{"formula": "MnP-type palladium monogermanide", "lab value": "PdGe (Pnma): resistivity = 30 μΩ cm (film, 295 K)", "xc": "r2SCAN meta-GGA", "bulk resistivity at room temperature [μΩ·cm]": 15.0}
{"formula": "TiSn2 intermetallic", "sg": "Fddd", "xc": "r2SCAN meta-GGA", "bulk resistivity at room temperature [μΩ·cm]": 18.9}
{"formula": "Mg3Pt2Hg intermetallic", "sg": "P4/mmm", "xc": "r2SCAN meta-GGA", "bulk resistivity at room temperature [μΩ·cm]": 6.0}
{"formula": "Li3Cu2Zn4 intermetallic", "sg": "P-3m1", "xc": "GGA-PBEsol", "bulk resistivity at room temperature [μΩ·cm]": 6.8}
{"formula": "SSeTa5", "sg": "I4mm", "xc": "GGA-PBEsol", "bulk resistivity at room temperature [μΩ·cm]": 29.0}
{"formula": "zirconium niobium carbide ZrNb3C4", "sg": "R-3m", "xc": "GGA-PBEsol", "bulk resistivity at room temperature [μΩ·cm]": 26.0}
{"formula": "CaIn", "sg": "I4/mmm", "xc": "r2SCAN meta-GGA", "bulk resistivity at room temperature [μΩ·cm]": 25.2}
{"formula": "platinum rhodium germanide Pt2RhGe", "sg": "Fmmm", "xc": "r2SCAN meta-GGA", "bulk resistivity at room temperature [μΩ·cm]": 59.4}
{"formula": "Ca2Pd2Sn", "sg": "C2/c", "xc": "r2SCAN meta-GGA", "bulk resistivity at room temperature [μΩ·cm]": 42.0}
{"formula": "Zr4CuGe", "sg": "P4/mcc", "xc": "r2SCAN meta-GGA", "bulk resistivity at room temperature [μΩ·cm]": 104.1}
{"formula": "PS2Zr2", "sg": "R-3m", "xc": "r2SCAN meta-GGA", "bulk resistivity at room temperature [μΩ·cm]": 103.7}
{"formula": "TaSb2 (tantalum diantimonide)", "sg": "C2/m", "xc": "GGA-PBEsol", "bulk resistivity at room temperature [μΩ·cm]": 44.8}
{"formula": "scandium nitride Sc6N5", "sg": "C2/m", "xc": "GGA-PBEsol", "bulk resistivity at room temperature [μΩ·cm]": 17.6}
{"formula": "ScIn2", "sg": "Cmmm", "xc": "r2SCAN meta-GGA", "bulk resistivity at room temperature [μΩ·cm]": 18.9}
{"formula": "CPV3", "sg": "Cmcm", "xc": "r2SCAN meta-GGA", "bulk resistivity at room temperature [μΩ·cm]": 52.9}
{"formula": "1T-titanium ditelluride", "sg": "P-3m1", "lab value": "resistivity = 439 μΩ cm (single crystal, 295 K)", "xc": "r2SCAN meta-GGA", "remark": "relaxed again to a c axis 7% longer than its try's", "bulk resistivity at room temperature [μΩ·cm]": 88.0}
{"formula": "lanthanum gold silicide La3Au4Si4", "sg": "Immm", "xc": "r2SCAN meta-GGA", "bulk resistivity at room temperature [μΩ·cm]": 51.4}
{"formula": "Nb2PdAl3 intermetallic", "sg": "P6_3/mmc", "xc": "GGA-PBEsol", "bulk resistivity at room temperature [μΩ·cm]": 16.4}
{"formula": "La2Pt3Si5", "sg": "Ibam", "xc": "r2SCAN meta-GGA", "bulk resistivity at room temperature [μΩ·cm]": 44.2}
{"formula": "Th7Ir3 intermetallic", "sg": "P6_3mc", "xc": "r2SCAN meta-GGA", "bulk resistivity at room temperature [μΩ·cm]": 264.0}
{"formula": "LiPd intermetallic", "sg": "P-6m2", "xc": "GGA-PBEsol", "bulk resistivity at room temperature [μΩ·cm]": 3.6}
{"formula": "SrCaZn3 intermetallic", "sg": "Cmcm", "xc": "r2SCAN meta-GGA", "bulk resistivity at room temperature [μΩ·cm]": 28.3}
{"formula": "BaAgO2", "sg": "P4/mmm", "xc": "GGA-PBEsol", "bulk resistivity at room temperature [μΩ·cm]": 18.3}
{"formula": "niobium copper silicide NbCuSi2", "sg": "P4/nmm", "xc": "GGA-PBEsol", "bulk resistivity at room temperature [μΩ·cm]": 25.5}